compound  symmetry  case  functional  remark  result  measured
CuAu-ordered GaInP2  P-4m2  -  GFN1-xTB (tight binding)  -  bulk modulus 72 GPa  -
h-boron nitride  No. 194  biaxially strained by +1.5% in the (0001) plane  GW (G₀W₀@PBE)  -  computed smallest direct gap 4.951 eV  BN (hexagonal (layered), P63/mmc): smallest direct gap 6.42 eV (film, 300 K, photocurrent excitation spectroscopy)
Heusler VCo2Al  -  -  PBEsol  -  bulk modulus 216 GPa  -
CoPdGe2  Pmn21  +3% uniaxial strain along [100]  LDA  -  density of states within about 0.2 eV of the Fermi level 0.369 states/eV per atom; energy relative to the unstrained cell 2.111 meV/atom; uniaxial stress, positive in tension 1.823 GPa  -
hafnium silicate  No. 65  biaxially strained by +2.4% in the (001) plane  GW (G₀W₀@PBE)  -  computed band gap 3.50 eV  unstrained HfSiO4 (amorphous): band gap 6.0 eV
SnSiO4  No. 65  -  PET-OMAD-S+D3(BJ) (machine-learned potential)  -  volume 9.8 Å³/atom  -
CaH2O2  -  2D sheet, +1.5% in-plane biaxial strain  PET-OMat-S (machine-learned potential)  without LO-TO splitting  highest zone-center phonon 3800 cm-1  -
tungsten diarsenide  No. 139  -  PBE+rVV10L  -  density of states within about 0.2 eV of the Fermi level 0.638 states/eV per atom; mean Fermi velocity 5.741 10⁵ m/s  -
Ga2TeS  No. 166  -  r2SCAN  -  density of states within about 0.2 eV of the Fermi level 0.426 states/eV per atom; mean Fermi velocity 8.502 10⁵ m/s  -
Nb2Ti3W3N8  No. 156  biaxially strained by +3% in the (0001) plane  r2SCAN  -  strain normal to the (0001) plane -1.136 %  -
ScBi2FeO6  R3  +4.5% shear strain between [11-20] and [0001]  PBEsol  not the ground state  magnetic moment 0.50 μB/atom  -
Fe2AlB2  No. 65  -  PBEsol  -  magnetic moment 0.47 μB/atom  saturation moment per atom 0.48 μB (2 K, saturation magnetisation)